Calculated properties

PBEsol gives TiC2O6 [C2] a volumetric mass density of 3.147 g/cm3, an average nearest-neighbor distance ⟨d_NN⟩ of 1.421 angstrom, a lattice parameter a of 8.703 angstrom, a b-axis lattice constant of 4.090 angstrom, a lattice parameter c of 4.979 angstrom and an angle between the a and c axes of the conventional cell of 90.64 degrees.
rSCAN gives Fe₃In [Pm-3m, cubic] a V/N of 14 Å³ per atom.
PBEsol predicts that WNb₂VO₈ [Pm, monoclinic] has a spin polarisation of the electronic states near the Fermi level of 20.77 % and a largest local spin magnetic moment μ_spin of 1.204 μ_B.
PBE+D3 predicts that rhombohedral Sb [R-3m, rhombohedral] ((0001)-plane biaxial strain: +1.2%) has a strain-induced change in total energy of 2.792 meV/atom and a mean in-plane stress σ_∥ (positive = tensile) of 1.163 GPa.
PBE predicts that Cd2SeTe [R3m] (remark: doubtful: it includes the strain energy of another functional's geometry) has a total energy with respect to the P3m1 structure of -2.63 meV/atom.
PET-OMat-S (machine-learned potential) predicts that SiO₂ [P6₂22, hexagonal] ((0001)-plane biaxial strain: +3%) has a strain-induced change in total energy of 11.41 meV/atom and a mean in-plane stress σ_∥ (positive = tensile) of 4.253 GPa.
revTPSS predicts that wurtzite Si₀.₅Ge₀.₅ [P6₃mc, hexagonal] has a heat of formation of 0.0 eV/atom.
LDA predicts that ordered Ga₀.₂₅Al₀.₇₅P₀.₇₅As₀.₂₅ [R3m, rhombohedral] (+2.4% [0001] uniaxial strain) has a CBM effective mass of 0.33 m_e.
PBEsol predicts that a 2D sheet of Bi₂SeTe₂ has an E_vac − E_VBM of 5.4 eV.
SevenNet-0 (machine-learned potential) predicts that Sc5AlN6 [C2/m] has a softest optical mode frequency at q = 0 (negative if unstable) of -93.48 cm-1.
r2SCAN predicts that Heusler LiAg2In [Fm-3m] (+2% uniaxial strain along [111], other dimensions held) has an average DOS within approximately ±0.2 eV of the Fermi level of 0.271 states/eV per atom, a Fermi-surface average of v_F of 12.76 10⁵ m/s, a strain-induced change in total energy of 2.440 meV/atom and a σ_uniaxial (tensile > 0) of 2.412 GPa.
In the lab, unstrained Cs2O (R-3m) shows a band gap of 2.0 eV (approximate). HSE06@PBE gives Cs2O [R-3m] (-1.5% uniaxial strain along [1-100]) a calculated band gap of 1.8 eV.
r2SCAN+rVV10 predicts that rhombohedral CrBr₃ ((0001)-plane biaxial strain: -1%) has a CBM effective mass of 1.84 m_e.
PBEsol predicts that weberite-type Y₃TaO₇ [C222₁, orthorhombic] has a calculated band gap of 3.5 eV.
Experimentally, CdCr2O4 (Fd-3m) has a volume of 11.34 Å³/atom (diffraction). PBEsol gives spinel CdCr₂O₄ [Fd-3m, cubic] (ferromagnetic (001) planes stacked antiferromagnetically) a V/N of 11 Å³ per atom.
PBE gives CoF₂ [P4₂/mnm, tetragonal] (remark: not the ground state) a calculated band gap of 0.4 eV.
LDA predicts that Co₂PtPd [Pmmm, orthorhombic] ((001)-plane biaxial strain: -1.5%) has a total magnetic moment per atom of 1.1 μB/atom.
SCAN gives β-PbO2 [P42/mnm] (+1.6% uniaxial strain along [110]) a strain-induced change in total energy of 2.328 meV/atom and a σ_uniaxial (tensile > 0) of 3.466 GPa.
WC predicts that MnS [R-3m, rhombohedral] ([0001] axis strained by +1.6%, remaining dimensions unchanged) has a total magnetic moment per atom of 0.0 μB/atom.
MACE-MPA-0+D3(BJ) (machine-learned potential) gives In₆Te₃Se₂S [Cm, monoclinic] a V/N of 32 Å³ per atom.
RPBE gives Ga₂AlSb₃ [P3m1, trigonal] (P3m1 ordering, 33% unlike pairs) (remark: doubtful: it includes the strain energy of another functional's geometry) an energy relative to the P3m1 ordering with 17% unlike pairs of 0.141 meV/atom.
PBE predicts that W₂AlN₃ [Immm, orthorhombic] (12 GPa) has an average DOS within approximately ±0.2 eV of the Fermi level of 0.248 states/eV per atom.
PBE+D3(BJ) gives ordered Mg₀.₅Zn₀.₅SnO₂ [P4mm, tetragonal] a CBM effective mass of 0.38 m_e.
PET-OMAD-S+D3(BJ) (machine-learned potential) gives ordered Sc₀.₇₅In₀.₂₅N [R-3m, rhombohedral] ((0001)-plane biaxial strain: -1%) a strain-induced change in total energy of 3.122 meV/atom and a mean in-plane stress σ_∥ (positive = tensile) of -4.551 GPa.